Computed values

When trigonal GaAlNSb (P3m1) is calculated with r2SCAN+rVV10, the cell volume per atom is 18.7 Å³/atom.
When rock salt indium mononitride (Fm-3m) (biaxially strained by +0.75% in the (001) plane) is calculated with DFT (LDA), the theoretical VBM–CBM gap is 0.00 eV. When unstrained InN (wurtzite, P63mc) is measured, the band gap is 0.7 eV (298 K, approximate).
We ran PBE+D3(BJ) on 14H-carborundum (biaxially strained by +1.6% in the (0001) plane) and found that its electron effective mass is 0.45 m0. As measured, unstrained SiC (alpha, wurtzite, P63mc) has an electron mass of 0.6 m_e (300 K).
When tetragonal VWN₂Se₂ (P4mm) (using the SnWN₂Se₂ cell parameters) is calculated with PBE+D3(BJ), the D(E) averaged from about 0.2 eV below to about 0.2 eV above E_F is 0.457 states/eV per atom.
We ran DFT-PBE on monoclinic LaYH₂O₄ (Pm) (remark: doubtful: it includes the strain energy of another functional's geometry) and found that its ΔE_f is -2.59 eV atom⁻¹.
We ran DFT-PBE on hexagonal Hf₂Ti₂AlN₃ (P6₃/mmc) (biaxially strained by -2% in the (0001) plane) and found that its D(E) averaged from about 0.4 eV below to about 0.4 eV above E_F is 0.265 states/eV per atom, its E_strained − E_unstrained is 12.69 meV per atom and its half-trace of the in-plane stress tensor (compression negative) is -8.279 GPa.
When L11 NiCu (R-3m) (at 6 GPa) is calculated with DFT-PBEsol, the DOS at E_F is 0.755 states/eV per atom and the average band velocity magnitude at E_F is 3.993 10⁵ m/s.
We ran DFT (LDA) on a free-standing 2D crystal of tantalum disulphide (ε_biax = +1.6% in plane) and found that its average nearest-neighbour interatomic distance is 2.456 Å, its thickness t measured between outermost atomic centres is 3.013 Å, its shortest Ta–neighbor distance in the first coordination shell is 2.456 Å and its maximum first-shell Ta–neighbour separation r_max is 2.456 Å.
When rock salt gadolinium(III) nitride (at 4 gigapascals) is calculated with DFT-r2SCAN, the theoretical VBM–CBM gap is 0.00 eV. Measurements on GdN (Fm-3m) find a band gap of 0.95 eV (film, 95 nm, optical absorption).
When rhombohedral divanadium trioxide (R-3m) is calculated with PET-OMAD-S (machine-learned potential), the C44 is 16.70 GPa, the Poisson's ratio from the Hill-averaged bulk and shear moduli is 0.368, the v_L (polycrystal) is 6.354 km/s, the polycrystalline shear wave velocity is 2.899 km/s and the elastic Debye temperature θ_D is 371.0 K. When V2O3 (α-Al2O3 type (trigonal), R-3c) is measured, the Poisson's ratio is 0.294 (single crystal, 298 K, Hill average, ultrasonic pulse), the longitudinal speed of sound is 7.517 km/s (single crystal, 273 K, Hill average, ultrasonic pulse), the transverse speed of sound is 4.058 km/s (single crystal, 273 K, Hill average, ultrasonic pulse) and the Debye temperature is 621.3 K (single crystal, 273 K, from elastic constants, from Hill average moduli, ultrasonic pulse).
We ran HSE06@PBE on cubic cesium hexabromoselenate(IV) (Fm-3m) and found that its theoretical VBM–CBM gap is 2.54 eV.
When Mg2PBr (P-6m2) is calculated with revTPSS, the theoretical VBM–CBM gap is 0.98 eV.